Calculated properties

Formula; Space group; System; experiment; Functional; Result
Ag5 Al4; Immm; (010) plane strained biaxially by -2.4%; -; r²SCAN; "unit cell dimension a 3.786 angstrom; b-axis lattice constant 9.116 angstrom; c lattice constant 8.519 angstrom; crystal density 7.311 g/cm³; average nearest-neighbor distance ⟨dNN⟩ 2.771 angstrom; shortest bond length from Al to its first coordination sphere 2.767 angstrom"
C52H32N6; P-1; at 1 gigapascals; C52H32N6 (P-1): a = 8.654, b = 8.868, c = 14.316 Å (single crystal, 295 K, single-crystal X-ray diffraction, on the paper's own axes); HSE06+D3; "unit cell dimension a 8.152 angstrom; b-axis lattice constant 8.482 angstrom; c lattice constant 14.31 angstrom; crystal density 1.424 g/cm³; average nearest-neighbor distance ⟨dNN⟩ 1.161 angstrom; shortest bond length from C to its first coordination sphere 1.077 angstrom"
Au8Ag3; C2/m; -; -; r²SCAN; "unit cell dimension a 9.241 angstrom; b-axis lattice constant 4.098 angstrom; c lattice constant 10.50 angstrom; crystal density 16.42 g/cm³; average nearest-neighbor distance ⟨dNN⟩ 2.902 angstrom; conventional unit cell angle β 104.9 deg"
S1 Se1 Ti1; P-4m2; -; -; r²SCAN; "unit cell dimension a 7.105 angstrom; c lattice constant 10.04 angstrom; crystal density 4.164 g/cm³; average nearest-neighbor distance ⟨dNN⟩ 2.448 angstrom"
beta-PbO; -; (100) plane strained biaxially by +1.2%; "PbO (Pbcm): a = 5.893, b = 5.49, c = 4.753 Å (diffraction, on the paper's own axes); unstrained PbO (massicot (β), Pbcm): density = 9.641 g/cm³ (X-ray density)"; r2SCAN+rVV10; "unit cell dimension a 5.882 angstrom; b-axis lattice constant 5.569 angstrom; c lattice constant 4.778 angstrom; crystal density 9.473 g/cm³; average nearest-neighbor distance ⟨dNN⟩ 2.231 angstrom; shortest bond length from O to its first coordination sphere 2.231 angstrom"
C4H2N4S4; C2/c; at 3 gigapascals; C4H2N4S4 (C2/c): a = 9.706, b = 4.898, c = 18.008 Å (single crystal, 291 K, single-crystal X-ray diffraction, on the paper's own axes); HSE06+D3; "unit cell dimension a 9.123 angstrom; b-axis lattice constant 4.615 angstrom; c lattice constant 17.09 angstrom; crystal density 2.199 g/cm³; average nearest-neighbor distance ⟨dNN⟩ 1.357 angstrom; shortest bond length from H to its first coordination sphere 1.082 angstrom"
ZrSeTe; P21/m; at 2 GPa; -; r2SCAN+D3(BJ); "unit cell dimension a 6.323 angstrom; b-axis lattice constant 3.840 angstrom; c lattice constant 6.652 angstrom; crystal density 6.125 g/cm³; average nearest-neighbor distance ⟨dNN⟩ 2.737 angstrom; shortest bond length from Te to its first coordination sphere 2.875 angstrom"
Fe1 Ti2; I4/mmm; (110) plane strained biaxially by +0.5%; -; r²SCAN; "unit cell dimension a 2.975 angstrom; c lattice constant 9.587 angstrom; crystal density 5.931 g/cm³; average nearest-neighbor distance ⟨dNN⟩ 2.549 angstrom; shortest bond length from Fe to its first coordination sphere 2.549 angstrom; maximum first-shell bond length around iron 2.567 angstrom"